First-principles data

Crystal & Symmetry & Case & experimental value & Method & Calculated bandgap energy [eV] \\
\hline
LaCaSi$_{2}$ & Cmcm, No. 63 & - & - & HSE06 & 0.0 \\
kotulskite (PdTe) & P63/mmc & (10-10) surface, 14.4 Å film & bulk PdTe (NiAs type, P63/mmc): band gap 0 eV (a metal, no gap) & rev-vdW-DF2 & 0.0 \\
VLa$_{2}$MgO$_{6}$ & R$\bar{3}$, No. 148 & (11$\bar{2}$0) surface plane, 11.1 Å film & - & PBEsol & 0.0 \\
AlGaSe4Sr & P4/nbm & (101) facet, 9.6 Å film & - & HSE06 & 2.9 \\
Y$_{4}$SiAs$_{2}$Se & I$\bar{4}$m2, No. 119 & (100) surface plane, 14.3 Å film & - & r²SCAN & 0.0 \\
Zn$_{6}$Ir$_{2}$Mg & R$\bar{3}$m, No. 166 & - & - & HSE06 & 0.0 \\
Ga$_{2}$Mg$_{5}$Ca & C2/m, No. 12 & - & - & HSE03 & 0.0 \\
AlGaO$_{3}$ & R3c, No. 161 & - & AlGaO3 (alloy, R-3c): band gap 6.45 eV (film, XPS energy-loss onset) & rSCAN & 4.7 \\
ScAsTe & P4/nmm, No. 129 & (100) surface plane, 3.9 Å film & - & HSE12s+SOC & 0.6 \\
RhTa & P2/m, No. 10 & (001) surface plane, 4.5 Å film & bulk RhTa (phase not stated): band gap 0 eV (a metal, no gap) & r²SCAN & 0.0 \\
Bi$_{2}$GaIn$_{8}$ & Immm, No. 71 & - & - & r2SCAN+SOC & 0.0 \\
Sr2RuH6 & Fm-3m & (110) surface, 5.3 Å film & - & HISS & 3.6 \\
SnInCu$_{2}$ & Pmmn, No. 59 & (100) surface plane, 4.1 Å film & - & HISS+SOC & 0.0 \\
MgSn2Sb2 & Cmc21 & (110) surface, 9.1 Å film & - & HSE03 & 0.2 \\
Ir2CoZn & - & (110) film, about 8 Å thick, with Fe for the outermost Co & - & r²SCAN & 0.0 \\
rutile SnO$_{2}$ & P4$_{2}$/mnm, No. 136 & (101) surface plane, 13.3 Å film & bulk SnO2 (P42/mnm): band gap 3.47 eV (298 K) & HSE06 & 2.3 \\
BNbO$_{4}$ & F$\bar{4}$3m, No. 216 & (110) surface plane, 8.1 Å film & - & vdW-DF2 & 0.5 \\
WGe2 & I4/mmm & (101) surface, 9.2 Å film & - & HSEsol & 0.0 \\
Pd$_{3}$Pt$_{4}$Ir & I4/mmm, No. 139 & (100) surface plane, 9.7 Å film & - & HSE06 & 0.0 \\
SnRuSe & P2$_{1}$/c, No. 14 & (100) surface plane, 11.8 Å film & - & HSE06 & 0.2 \\
HfNH & F$\bar{4}$3m, No. 216 & (110) surface plane, 10.4 Å film & - & GLLB-SC & 3.6 \\
AuPtCa$_{4}$ & - & (001) slab, about 11 Å thick (on the ordered crystal's own axes), with Cd for the outermost Ca & - & PBEsol & 0.0 \\
Al$_{4}$NiY$_{2}$Si$_{2}$ & I4/mmm, No. 139 & (001) surface plane, 9.5 Å film & - & r²SCAN & 0.0 \\
Pt$_{3}$Co & - & (111) slab, about 11 Å thick & - & HSE06 & 0.0 \\